Computed values

1. anatase-type ZrO₂: PBEsol V/N 14.2 Å3/atom [lab value: ZrO2 (P21/c): volume 11.73 Å³/atom (298 K, diffraction)]
2. RbAgTl₂BrCl₃ [Pm]: EV93 average electronic part of the relative permittivity 3.392, directionally averaged long-wavelength refractive index 1.842
3. hcp Ba [P6₃/mmc], relaxed from Cmcm: HSE06 (remark: doubtful: it includes the strain energy of another functional's geometry) total energy with respect to the body-centered cubic phase 11.96 meV atom⁻¹
4. hcp Au, uniaxially strained by +1% along [112̄0]: r2SCAN density ρ 18.57 g cm⁻³, mean nearest-neighbour distance 2.883 Å, minimum first-shell coordination distance d_min of Au 2.883 Å, distance from gold to the furthest atom in its first coordination sphere 2.950 Å [lab value: unstrained Au (fcc, Fm-3m): density 19.32 g/cm³ (273 K)]